Calculated properties

When monoclinic ZrO2 (P21/c) (+2% uniaxial strain along [010]) is calculated with r2SCAN (remark: doubtful: it includes the strain energy of another functional's geometry), the energy difference ΔE with respect to the unstrained lattice is 2.441 meV/atom.
When tetragonal ScGa2AlN4 (P4mm, No. 99) is calculated with TPSS, the computed band gap is 0.9 eV.
When cubic niobium monoxide (Pm-3m, No. 221) is calculated with PBEsol, the frequency of the lowest Γ-point optical mode (negative values denote imaginary frequencies) is 163.8 cm-1.
When cubic magnesium thiochromite (Fd-3m, No. 227) is calculated with HSE06, the computed band gap is 2.3 eV.
When hexagonal PbSi4C7 (P-6, No. 174) (under 3 GPa) is calculated with HSE06@PBE (remark: doubtful: the step to a band edge, which was taken from another method's bands, may not hold here), the computed band gap is 0.8 eV.
When Ta (Im-3m) (+1.6% uniaxial strain along [110]) is calculated with BLYP, the volume per atom is 19 Å^3/atom. In experiments on unstrained Ta (Im-3m), the volume is 18.01 Å³/atom (diffraction).
We ran r2SCAN on tetragonal Ba2PbMoO6 (P4/mmm, No. 123) (remark: doubtful: it includes the strain energy of another functional's geometry) and found that its E_form is -2.3 eV per atom.
We ran SevenNet-l3i5 (machine-learned potential) on diamond-cubic Ge (Fd-3m) and found that its estimated Vickers hardness (empirical correlation) is 4.042 GPa, its speed of sound (longitudinal, polycrystalline) is 4.350 km s⁻¹, its S-wave velocity of the polycrystalline material is 2.297 km s⁻¹ and its elastic-constant Debye temperature TD is 265.9 K. In experiments on it, the microindentation hardness is 7.644 GPa, the longitudinal speed of sound is 5.295 km/s (cubic, 0 K), the transverse speed of sound is 3.1 km/s (293 K) and the Debye temperature is 370 K (diamond).
When Sn3S5Se (P3m1) is calculated with PET-OMat-S+D3(BJ) (machine-learned potential), the volume per atom is 23 Å^3/atom.
When rhombohedral zinc metasilicate (R32, No. 155) is calculated with PBE+D3 (remark: doubtful: it includes the strain energy of another functional's geometry), the E_form is -2.1 eV per atom. When ZnSiO3 (phase not stated) is measured, the formation enthalpy is -1262 kJ/mol.
We ran PBE on Cs2Zn3N2O (P6/mmm) and found that its volume per atom is 31 Å^3/atom.
We ran PBE on tetragonal GaIn2PAs2 (I-4m2, No. 119) and found that its volume per atom is 27 Å^3/atom.
We ran CHGNet 0.3.0 (machine-learned potential) on LiIr (P-6m2) and found that its volume per atom is 14 Å^3/atom. In the lab, it shows a volume of 13.36 Å³/atom (diffraction).
We ran PBEsol on Ni2AuSn (Cmcm) (-2.4% biaxial strain in the (001) plane) and found that its distance from nickel to the furthest atom in its first coordination sphere is 2.853 Å and its (001) out-of-plane strain is 2.547 %.
When Al2PSb (P3m1) is calculated with HSE06, the computed minimum direct band gap is 0.945 eV.
We ran SevenNet-0 (machine-learned potential) on Sc2InGaO6 (P1) (P1 order with 57% unlike pairs) and found that its E_form is -2.6 eV per atom.
When monoclinic Ge4SSe3 (Pm, No. 6) is calculated with LDA, the me* is 0.23 mₑ.
We ran PBEsol on ZrPbS (P4/nmm) (-4.5% biaxial strain in the (001) plane) and found that its volume per atom is 20 Å^3/atom.
We ran PBE on tetragonal CoIr (P4/nmm, No. 129) (P4/nmm chemical order, 50% hetero-pairs) and found that its density is 16.38 g/cm3, its avg. NN distance rNN is 2.569 Å, its a is 2.665 Å and its lattice constant c is 14.34 Å.
We ran PBE on tetragonal NaFeNb2O6 (P4/mmm, No. 123) (under 2.5 GPa) and found that its magnetic moment per atom is 0.3 Bohr magnetons per atom.
When BaPbZr2O6 (P4/mmm) is calculated with LDA (remark: doubtful), the me* is 0.90 mₑ.
When BaFe2SnO6 (P4/mmm) (at 1.5 GPa) is calculated with PBEsol, the a is 3.831 Å, the lattice constant c is 7.592 Å, the density is 6.911 g/cm3, the avg. NN distance rNN is 2.050 Å and the average distance from the Ba site to its 12 nearest neighbors is 2.758 Å.
We ran MACE-MPA-0+D3(BJ) (machine-learned potential) on rhombohedral Cd2Zn3S3Se2 (R3m, No. 160) (under uniaxial strain of +1.5% in the [0001] direction) and found that its volume per atom is 23 Å^3/atom.
We ran SevenNet-0 (machine-learned potential) on ScAlO3 (R3c) (-1.5% biaxial strain in the (0001) plane) (remark: without LO-TO splitting) and found that its highest Γ-point phonon frequency is 712 cm-1.